PET-MAD-S 1.6 (machine-learned potential) run on LiCuGa₂Se₄ (I-4) finished: compression modulus = 50 GPa
PET-OMAD-S (machine-learned potential) run on α-gallium trifluoride finished: compression modulus = 36 GPa; vs experiment: bulk modulus 28 GPa (powder, angle-dispersive X-ray diffraction up to 10 GPa)
DFT-HSE06 run on Ba₂ZnGa (P4/mmm) finished: compression modulus = 23 GPa
DFT-PBEsol run on Co₂TaAl₃ (Cmmm) finished: compression modulus = 170 GPa
DFT-PBEsol run on In₄AlN₄As (Imm2) finished: compression modulus = 118 GPa
PET-MAD-S 1.6 (machine-learned potential) run on BaSrMg4In2Ga2 (Amm2) finished: compression modulus = 36 GPa
DFT-PBEsol run on LaIr3Zn2 (P6/mmm) finished: compression modulus = 184 GPa
MACE-MPA-0 (machine-learned potential) run on Mg₂Zn₃O₅ (Cm) finished: compression modulus = 124 GPa